| formula | symmetry | method | remark | result | experiment |
|---|---|---|---|---|---|
| hafnium(IV) oxide | Pmn2₁ | DFT (r2SCAN) | - | static ε_r 20.5 | HfO2 (phase not stated): static permittivity = 25 (bulk value) |
| In4PAs2Sb | R3m | DFT-PBEsol | - | a-axis length 4.344 Å; lattice constant c 42.66 Å; ρ 5.443 g/cm³; mean NN distance 2.628 Å | - |
| Pd₃Pt₃GeSi₂ | P6̄ | DFT-PBEsol | - | bulk resistivity at room temperature 22.8 μΩ-cm | - |
| BeCN₂ | I4̄2d | DFT (r2SCAN) | without LO-TO splitting | highest phonon wavenumber at q = 0 (without LO–TO splitting) 2197 cm-1 | - |
| BeSnPAs | I2₁2₁2₁ | DFT-PBEsol | - | K_0 72 GPa | - |
| MnAuNi intermetallic | I4mm | DFT (r2SCAN) | not the ground state; without LO-TO splitting | highest phonon wavenumber at q = 0 (without LO–TO splitting) 226 cm-1 | - |
| ZnSnSb2 | I-42d | DFT (LDA) | - | heat of formation -0.03 eV per atom | - |
| HfSiO4 | I-4m2 | DFT-PBEsol | - | average volume per atom 23.0 Å3/atom | HfSiO4 (I41/amd): volume = 10.73 Å³/atom (diffraction) |